DFT results

With SevenNet-0 (machine-learned potential), we obtain for monoclinic Pb₈Cd₂S₅Te₅ (space group Cm, #8) (remark: without LO-TO splitting) a highest zone-center phonon of 207 cm-1.

With MACE-MPA-0 (machine-learned potential), we obtain for tetragonal Ca₂TiSiO₆ (space group P4/mmm, #123) (remark: without LO-TO splitting) a highest zone-center phonon of 824 cm-1.

Calculations on purple plague (AuAl₂) (+1% [111] uniaxial strain) with optB88-vdW (remark: without LO-TO splitting) yield a highest zone-center phonon of 245 cm-1.

With MACE-MPA-0 (machine-learned potential), we obtain for HgZnSeTe (space group R3m) (remark: without LO-TO splitting) a highest zone-center phonon of 183 cm-1.

With PBEsol, we obtain for TiSiC2 (space group R3m) (+2% biaxial strain in the (0001) plane) (remark: without LO-TO splitting) a highest zone-center phonon of 739 cm-1.

With PBEsol, we obtain for 4H-SiC (-1% [112̄0] uniaxial strain) (remark: without LO-TO splitting) a highest zone-center phonon of 912 cm-1. When unstrained SiC (3C (zinc blende), F-43m) is measured, the highest zone-centre phonon is 797.5 cm⁻¹ (292 K, FTIR reflectance).

Calculations on NaSbTe2 (space group R-3m) (+3.6% uniaxial strain along [0001], other dimensions held) with CHGNet 0.3.0 (machine-learned potential) (remark: without LO-TO splitting) yield a highest zone-center phonon of 102 cm-1.

With r2SCAN, we obtain for hcp Hf (space group P63/mmc) (+1.5% biaxial strain in the (10-10) plane, other dimensions held) (remark: without LO-TO splitting) a highest zone-center phonon of 88 cm-1.